Within HLE16, the (001) orthorhombic KLiO surface in Cmce, orthorhombic (slab thickness = 12.8 Å) is found to have a VBM depth below vacuum of 4.72 eV. the (11-20) rhombohedral MgCd2HgTe4 surface in R3m, rhombohedral (slab thickness = 6.9 Å) was studied in r²SCAN, where its VBM depth below vacuum equals 5.46 eV. Within TM, an ultrathin sheet of monoclinic Sb2Se3 (antimony triselenide) in P21/c, monoclinic (2-layer slab) is found to have a VBM depth below vacuum of 5.25 eV. When Sb2Se3 (orthorhombic, Pbnm setting, Pnma) is measured, the ionisation energy is 5.13 eV ((100) face, XPS valence band edge and secondary electron cut-off). the (100) monoclinic Hg3Zn2Te5 surface in C2, monoclinic (slab thickness = 20.0 Å) was studied in HSE06, where its VBM depth below vacuum equals 5.72 eV. Within HLE16, N substituting for O (site 2 of 2) in a sheet of MoO2Cl2 (12.5% N) is found to have a VBM depth below vacuum of 9.36 eV. Within HSE06, the (100) monoclinic NaAgF2 surface in C2/m, monoclinic (slab thickness = 13.6 Å) is found to have a VBM depth below vacuum of 6.85 eV. The (11-20) face of hexagonal CsBr (cesium bromide) in P63/mmc, hexagonal (slab thickness = 12.4 Å) was studied in HSE12, where its VBM depth below vacuum equals 6.05 eV. Experiment gives CsBr (Pm-3m) an ionisation energy of 7.29 eV (photoelectric threshold). the (010) monoclinic In2GaAlS6 surface in C2/c, monoclinic (slab thickness = 7.8 Å) was studied in HSE03, where its VBM depth below vacuum equals 6.50 eV.